{"formula": "IrCa₂O₄", "sg": "Pbam", "xc": "DFT-r2SCAN", "calculated energy gap [eV]": 0.00}
{"formula": "ReHgCl₆", "sg": "C2", "xc": "DFT-HSE06", "calculated energy gap [eV]": 2.55}
{"formula": "Rb2AgO2", "sg": "Immm", "xc": "DFT-r2SCAN", "calculated energy gap [eV]": 0.51}
{"formula": "AgBa2NbO6", "sg": "I4/m", "xc": "DFT-HSE06", "calculated energy gap [eV]": 0.62}
{"formula": "TaYN₃", "sg": "Pbam", "xc": "DFT-HSE06", "calculated energy gap [eV]": 1.51}
{"formula": "WC-type tantalum carbide", "xc": "DFT-r2SCAN", "calculated energy gap [eV]": 0.00}
{"formula": "ScHgCsTe₃", "sg": "Cmcm", "xc": "DFT-HSE06", "calculated energy gap [eV]": 1.51}
{"formula": "Au₆KRb₂", "sg": "P4/mmm", "xc": "DFT-r2SCAN", "calculated energy gap [eV]": 0.00}
{"formula": "PaCsS₃", "sg": "Pm3̄m", "xc": "an optimally tuned hybrid with spin-orbit coupling", "calculated energy gap [eV]": 2.08}
{"formula": "MoVKO₆", "sg": "P1̄", "xc": "DFT-HSE06", "calculated energy gap [eV]": 4.09}
{"formula": "Ba2Sr2Nb2O9", "sg": "P-3", "xc": "r²SCANh", "calculated energy gap [eV]": 5.16}
{"formula": "silver subfluoride (Ag2F)", "sg": "P-3m1", "experiment": "band gap 0 eV (a metal, no gap)", "xc": "DFT-HSE06", "calculated energy gap [eV]": 0.00}
{"formula": "FeGd₂I₂", "sg": "P3̄m1", "xc": "DFT-HSE06", "calculated energy gap [eV]": 0.00}
{"formula": "ZrBi₂S₄", "sg": "R3̄m", "xc": "r²SCAN+rVV10", "calculated energy gap [eV]": 0.00}
{"formula": "mercuric bromide", "sg": "Pnma", "experiment": "HgBr2 (Cmc21): band gap 3.6 eV (diffuse reflectance)", "xc": "r²SCAN+rVV10", "calculated energy gap [eV]": 2.50}
{"formula": "CsCuZrTe3", "sg": "Cmcm", "xc": "DFT-PBE", "calculated energy gap [eV]": 0.00}